At the MACE-MPA-0 (machine-learned potential) level, ScZnInO4 in R3m, rhombohedral (remark: without LO-TO splitting) shows a highest Γ-point phonon frequency of 561 1/cm.

At the SevenNet-0 (machine-learned potential) level, the (010) facet of MgMnS2 in Cm, monoclinic (thickness t = 5.5 Å) (remark: not the ground state) shows a γ_surf of 0.49 J/m².

At the PBE level, the (010) surface of PtPdSe4 in P21/c (8.9 Å film) shows an E_vac − E_CBM of 4.44 eV.

At the GLLB-SC level, PbSnSTe in R3m shows an effective mass of electrons of 0.16 m_0.

According to PBEsol, Pb substituting for Nb in NbWMo in P3m1 (1 in 9) has a substitution energy E_sub of 2.74 eV.

According to LDA, a nanosheet of CdI2-type FeI2 (1 ML) (remark: not the ground state; doubtful: it includes the strain energy of another functional's geometry) has a formation energy of -0.34 eV atom⁻¹.

According to PBE+D3(BJ), ordered AlP0.6As0.4 in R3m, rhombohedral has a computed energy gap of 1.31 eV.

According to MACE-MPA-0 (machine-learned potential), HfZr3C2Si2 in Pm, monoclinic (remark: doubtful: the cell and its end members may not have kept one structure) has an energy relative to the composition-weighted average of Zr2CSi and Hf2CSi in their Pmc21 forms of -2.896 meV/atom.

According to PBE0@PBE, a (10-10) film of ZnSe (about 10 Å thick) has an E_vac − E_CBM of 3.44 eV.

At the revPBE level, the (001) facet of Li in Fm-3m, cubic (thickness t = 19.4 Å) shows a computed energy gap of 0.00 eV. Measurements on bulk Li (bcc, Im-3m) find a band gap of 0 eV (a metal, no gap).

At the TPSS level, Ti3Al2N5 in C2/m, monoclinic (remark: doubtful: it includes the strain energy of another functional's geometry) shows a formation energy of -1.52 eV atom⁻¹.

According to PBEsol, ScIn2AlN4 in Cm has a modulus of rigidity (Hill average) of 56.68 GPa, an aggregate Young's modulus Y (VRH) of 151.1 GPa, a ν (Hill average) of 0.333, a longitudinal acoustic velocity (polycrystalline average) of 6.473 km/s and a polycrystalline transverse sound velocity of 3.242 km/s.

At the PBE level, Zr3CN2 in Immm, orthorhombic shows an a of 3.279 Å, a unit-cell edge length b of 4.626 Å, a unit-cell edge length c of 9.850 Å, a density of 6.972 g/cm^3, a ⟨dNN⟩ of 2.308 Å and a closest atom–atom distance of 2.304 Å.

According to HSE06@PBE, the (11-20) facet of ordered Mg0.5Zn0.5Se in P3m1, trigonal (thickness t = 6.1 Å) has a computed minimum vertical band gap of 3.462 eV.

According to r2SCAN, WMoS3Se in Cm has a computed energy gap of 0.94 eV.

According to r2SCAN+D3(BJ), ordered Zn0.75Cd0.25Cl2 in R-3m, rhombohedral has an a of 7.236 Å and a unit-cell edge length c of 17.39 Å.

According to PBEsol, In2GaAl2N5 in Cm, monoclinic has a density of 5.648 g/cm^3, a ⟨dNN⟩ of 1.945 Å, an a of 10.93 Å, a unit-cell edge length b of 3.264 Å, a unit-cell edge length c of 8.037 Å and a β (conventional cell) of 119.8 deg.

According to PBEsol, Pb3CdTe4 in C2/m has a computed energy gap of 0.22 eV.

According to LDA+U, MgHfTiO5 in Amm2, orthorhombic has a computed energy gap of 3.37 eV.

According to PBEsol, TaCo3 in R-3m, rhombohedral has a volume of 11.5 Å3/atom. Experiment gives TaCo3 (R-3m) a volume of 12.21 Å³/atom (diffraction).

At the PBE level, Al2MnCu in P4/mmm, tetragonal shows a magnetic moment of 0.56 μ_B/atom.

According to r2SCAN, La3Pt3InGa2 in Amm2, orthorhombic has an average distance from Ga to its 12 nearest neighbors of 3.133 Å.

At the PBEsol level, the (0001) facet of hexagonal close-packed Zn (thickness t = 12.0 Å) shows a γ_surf of 0.48 J/m². When it is measured, the surface energy is 0.4 J/m² (single crystal, (0001) face, 298 K, approximate value, cleavage).

At the PBEsol level, a (10-10) film of Sr2MgH6 (about 9 Å thick (on the ordered crystal's own axes), with Cl for the outermost H) shows an ionization potential (IP) of 3.96 eV.

At the PBEsol level, a (110) slab of CoAgAl2 (roughly 8 angstroms thick, using the ordered phase's crystallographic axes, outermost aluminum atoms replaced by ruthenium) shows a magnetic moment of 0.54 μ_B/atom.

According to WC, Pb4Te2SSe in Pmmm (remark: doubtful: it includes the strain energy of another functional's geometry) has a formation energy of -0.39 eV atom⁻¹.

According to PBE, a nanosheet of ordered WTe1.25Se0.75 (remark: doubtful: it includes the strain energy of another functional's geometry) has a mixing energy relative to isostructural WTe2 and WSe2 sheets of 11.26 meV/atom.

At the PBEsol level, the (11-20) facet of PbSi7 in R3m, rhombohedral (thickness t = 9.9 Å) shows a ⟨dNN⟩ of 2.372 Å, a slab thickness between the outermost nuclei of 9.453 Å and a closest atom–atom distance of 2.286 Å.

At the PBE0@PBE level, the (10-10) surface of w-BN in P63mc (8.8 Å film) shows an E_vac − E_CBM of 1.65 eV. When BN (cubic, F-43m) is measured, the electron affinity is -0.3 eV.

According to PBEsol, the (11-20) facet of w-InN (thickness t = 5.3 Å) has a ⟨dNN⟩ of 2.087 Å, a slab thickness between the outermost nuclei of 3.624 Å and a closest atom–atom distance of 2.060 Å.

According to PBEsol+D3(BJ), In2AlGaO6 in R3, rhombohedral has a frequency of the highest optical mode at Γ in the computed cell of 659.4 1/cm and an energy relative to the composition-weighted average of InGaO3 and InAlO3 in their R32 forms of -1.280 meV/atom.

According to LDA, a nanosheet of TaTiS2Se2 in C2/m, monoclinic (2L) has a density of states N(E) averaged over approximately EF ± 0.2 eV of 0.458 states/eV per atom.